DFT results

compound	space group	system	observed	functional	remark	result
2H-WS2	P63/mmc	-	band gap 1.49 eV (scanning tunnelling spectroscopy)	mTASK	-	calculated widest gap near the Fermi level 1.472 eV; calculated gap between filled and empty levels 1.472 eV
Zn$_{11}$CdS$_2$Se$_{10}$	No. 146	far configuration	-	HISS	-	calculated widest gap near the Fermi level 2.789 eV; calculated gap between filled and empty levels 2.789 eV
wurtzite ZnO	No. 186	point defect Se$_\text{Zn}$, on 1 of 18 sublattice sites	undoped ZnO (P63mc): band gap 3.4 eV (0 K)	GW (G₀W₀@r2SCAN)	-	calculated widest gap near the Fermi level 1.967 eV; calculated gap between filled and empty levels 1.967 eV
Ga2Al4AsSb5	C2	-	-	LDA	-	calculated widest gap near the Fermi level 0.649 eV; calculated gap between filled and empty levels 0.649 eV
CdHg$_3$Zn$_4$S$_8$	No. 156	neutral point defect V$_\text{S}$ (site 6 of 8), simulation box of 48 atoms	-	HSE06	-	calculated widest gap near the Fermi level 1.224 eV; calculated gap between filled and empty levels 1.224 eV
Zr$_3$GeO$_8$	No. 121	point defect Co$_\text{Ge}$, on 1 of 4 sublattice sites	-	GAM	doubtful	calculated widest gap near the Fermi level 1.662 eV
Ag$_2$GaAlO$_4$	No. 82	point defect Zn$_\text{Ga}$, on 1 of 4 sublattice sites	-	mTASK	-	calculated widest gap near the Fermi level 1.514 eV; calculated gap between filled and empty levels 0.000 eV
α-CuP$_2$O$_4$H$_4$	-	-	-	HISS	doubtful	calculated widest gap near the Fermi level 5.309 eV
Ag$_3$PSe$_4$	No. 31	point defect Fe$_\text{Ag}$ (site 2 of 2), on 1 of 12 sublattice sites	-	RS-DDH	doubtful	calculated widest gap near the Fermi level 0.562 eV
Si$_3$CGe$_2$	No. 20	point defect Sn$_\text{C}$, on 1 of 4 sublattice sites	-	HSE06	-	calculated widest gap near the Fermi level 0.324 eV; calculated gap between filled and empty levels 0.324 eV
SrHgO$_2$	No. 166	-	-	HSE06	-	calculated widest gap near the Fermi level 3.901 eV; calculated gap between filled and empty levels 3.901 eV
elpasolite-type K2LiFeF6	Fm-3m	-	-	HSE06	-	calculated widest gap near the Fermi level 5.149 eV; calculated gap between filled and empty levels 5.149 eV; largest spin moment on one atom 4.259 μB
Pb3SSe2	P-1	As substituting for Se (site 1 of 2), 1 in 8	-	HSE06	-	calculated widest gap near the Fermi level 0.425 eV; calculated gap between filled and empty levels 0.000 eV
ZrSnPt$_2$S$_8$	No. 164	neutral point defect Pt$_\text{S}$ (site 2 of 4), simulation box of 36 atoms	-	HSE06+D3(BJ)	-	calculated widest gap near the Fermi level 1.194 eV; calculated gap between filled and empty levels 1.194 eV
Y2Si2O7	P21/m	Ge substituting for O (site 3 of 5), 1 in 28	-	DSH	doubtful	calculated widest gap near the Fermi level 3.322 eV
2H-MoS$_2$	-	-	-	LDA	-	calculated widest gap near the Fermi level 0.843 eV; calculated gap between filled and empty levels 0.843 eV